Calculated properties

| compound | symmetry | case | theory | remark | result | measured |
|---|---|---|---|---|---|---|
| tetragonal tantalum molybdenum carbide (Ta₄MoC₄) | I4/m | (100) surface, d_slab = 3.5 Å | r²SCAN | - | calculated bandgap 0.00 eV | - |
| tetragonal BeLi₂SiSe₄ | I4̄ | - | PET-OMat-S (machine-learned potential) | - | elastic stiffness c44 31.08 GPa; polycrystalline Poisson's ratio ν (Hill average) 0.285 | - |
| monoclinic GaIn₂As₂Sb | C2/m | - | r²SCAN | - | calculated bandgap 0.00 eV | - |
| rhombohedral LaHCl₂ | R3m | two-dimensional (2D) nanosheet, number of layers: 2 | HSE06+D3 | - | ionization potential 8.35 eV | - |
| La4RhPtTe2 | P2/m | - | r²SCAN | - | unit-cell edge length a 7.451 Å; b 4.304 Å; unit-cell edge length c 8.081 Å | - |
| MgGa6Al | P4/mmm | neutral Al vacancy, 32-atom cell | HISS | - | N(E) within ~0.4 eV of EF 0.312 states/eV per atom | - |
| tetragonal radium magnesium fluoride (Ra₂MgF₆) | I4/mmm | neutral v_F defect (2-fold site), 45 atoms per supercell, pure elements as reference | r²SCAN | - | E_f 7.00 eV | - |
| triclinic Al₂In₂AsSb₃ | P1 | neutral Sb_As defect, 32 atoms per supercell, pure elements as reference | LDA | doubtful: it includes the strain energy of another functional's geometry | E_f 0.09 eV | - |
| Ba3Hf2MoO9 | P-3m1 | neutral Ba vacancy (site 2 of 2), 30-atom cell, from the pure elements | SCAN+rVV10 | doubtful: it includes the strain energy of another functional's geometry | E_f 5.36 eV | - |
| orthorhombic intermetallic NbMoW₆ | Pmmm | - | r²SCAN | - | unit-cell edge length a 3.176 Å; b 4.511 Å; unit-cell edge length c 8.980 Å; density ρ 16.67 g cm⁻³; mean nearest-neighbor separation 2.735 Å; average bond length from Mo to its 8 closest atoms 2.747 Å | - |
| MgMnBi2S4Br2 | C2/m | neutral Br vacancy, 30-atom cell | r²SCAN+rVV10 | not the ground state; doubtful: the moment doesn't fit the electron count, so bands are partly filled on this k-mesh | net μ_spin per cell 14.89 Bohr magnetons; maximum spin magnetic moment on a single atom 4.488 Bohr magnetons | - |
| tetragonal intermetallic CaMg₅Y₄ | P4/mmm | - | HSE | doubtful: it includes the strain energy of another functional's geometry | ΔHf -0.13 eV per atom | - |
| triclinic intermetallic PtCoGa | P1̄ | - | GGA-PBEsol | - | V/N 13.1 Å^3/atom | - |
| In5GaAl4P6Sb4 | Cm | - | r²SCAN | - | calculated bandgap 0.00 eV | - |
| monoclinic intermetallic CaAg₆In₆ | C2/m | neutral Cᵢ defect, 26-atom supercell | r²SCAN+SOC | - | N(E) within ~0.4 eV of EF 0.306 states/eV per atom | - |
| rhombohedral potassium hexafluoroiridate(V) | R3̄m | (112̄0) surface, d_slab = 7.6 Å | r²SCAN | - | electron affinity (EA) 7.01 eV | - |
| hexagonal intermetallic LaPt₄Zn₆ | P6̄m2 | - | GGA-PBEsol | - | N(E) within ~0.4 eV of EF 0.360 states/eV per atom | - |
| TaAl | I41/amd | (101) surface, 10.7 Å film | GGA-PBEsol | - | N(E) within ~0.2 eV of EF 0.671 states/eV per atom | - |
| tetragonal Ni₂PdGe₂Si | P4mm | - | PBEsol+DMFT | - | largest screened d-shell local moment in the paramagnetic phase 0.037 Bohr magnetons; largest instantaneous d-shell magnetic moment 0.977 Bohr magnetons; quasiparticle mass enhancement 1.156 | - |
| monoclinic Ga₄PAs₃ | Cm | neutral As_P defect (site 1 of 2), 32-atom supercell | HSE | - | calculated maximum bandgap in the neighbourhood of the Fermi energy 1.677 eV; calculated occupied-unoccupied gap 1.677 eV | Ga4PAs3 (alloy, F-43m): band gap = 1.72 eV (film, photoluminescence) |
| RbMgBi | P4/nmm | (100) surface, 12.4 Å film | HSE | - | ionization potential 3.59 eV | - |
| Cs2NiH4 | I4/mmm | (100) surface, 15.2 Å film | LDA | doubtful: it includes the strain energy of another functional's geometry | specific surface energy 0.23 J m⁻² | - |
| monoclinic Co₄Ni₄Si₃Ge | Pm | - | GGA-PBEsol | - | calculated bandgap 0.00 eV | - |
| monoclinic Zn₆S₃Se₂Te | Cm | neutral v_S defect (site 1 of 3), 36-atom supercell | HSE | - | calculated maximum bandgap in the neighbourhood of the Fermi energy 2.086 eV; calculated occupied-unoccupied gap 2.086 eV | - |